DFT results

MACE-MPA-0 (machine-learned potential) predicts that Ba6GeN2Te [P-6m2] has an E$_{f}$ of -0.71 eV atom⁻¹.

LAK gives HfVN$_{2}$ [No. 123] (FM ordering) (remark: doubtful) an E$_{f}$ of -1.57 eV atom⁻¹.

PBE+D3 gives BiSbSe$_{2}$Cl$_{2}$ [No. 11] an E$_{f}$ of -0.63 eV atom⁻¹.

DFT-PBEsol predicts that caesium chromium triiodide [No. 194] has an E$_{f}$ of -0.96 eV atom⁻¹.

SevenNet-0 (machine-learned potential) predicts that AgAlTi2O6 [P4/mmm] has an E$_{f}$ of -2.01 eV atom⁻¹.

AM05 gives Fe$_{2}$PI [No. 166] (remark: doubtful: it includes the strain energy of another functional's geometry) an E$_{f}$ of -0.02 eV atom⁻¹.

DFT-r2SCAN gives La$_{3}$Pb [No. 221] an E$_{f}$ of -0.49 eV atom⁻¹.

DFT-PBEsol gives HfPtSSe$_{3}$ [No. 156] (remark: doubtful: it includes the strain energy of another functional's geometry) an E$_{f}$ of -0.93 eV atom⁻¹.

DFT-PBEsol predicts that ordered Hf$_{0.8}$Zr$_{0.2}$N [No. 166] has an E$_{f}$ of -1.98 eV atom⁻¹.

AM05 gives magnesium metatitanate [No. 8] (remark: doubtful: it includes the strain energy of another functional's geometry) an E$_{f}$ of -2.82 eV atom⁻¹. Experimentally, MgTiO3 (R-3) has a formation enthalpy of -1570 kJ/mol, or -3.26 eV/atom (298 K, Kubaschewski's thermochemical tables).

PET-MAD-S 1.6 (machine-learned potential) gives WMoSe3Te [P3m1] (remark: doubtful: it includes the strain energy of another functional's geometry) an E$_{f}$ of -0.50 eV atom⁻¹.

SCAN gives Mg$_{4}$PbSiO$_{8}$ [No. 216] an E$_{f}$ of -2.59 eV atom⁻¹.

SevenNet-l3i5 (machine-learned potential) gives ReMoSe$_{4}$ [No. 187] (remark: doubtful: it includes the strain energy of another functional's geometry) an E$_{f}$ of -0.37 eV atom⁻¹.

RPBE gives cubic Laves phase MgZn$_{2}$ (R32 starting configuration) (remark: doubtful: it includes the strain energy of another functional's geometry) an E$_{f}$ of -0.09 eV atom⁻¹. In experiments on MgZn2 (MgZn2 type (C14), P63/mmc), the formation enthalpy is -32.7 kJ/mol, or -0.113 eV/atom (298 K).

DFT-r2SCAN predicts that PtNiTe2 [P-3m1] (remark: doubtful: it includes the strain energy of another functional's geometry) has an E$_{f}$ of -0.18 eV atom⁻¹.

DFT (LDA) predicts that Sc$_{5}$In$_{2}$N$_{7}$ [No. 12] (remark: doubtful: it includes the strain energy of another functional's geometry) has an E$_{f}$ of -1.60 eV atom⁻¹.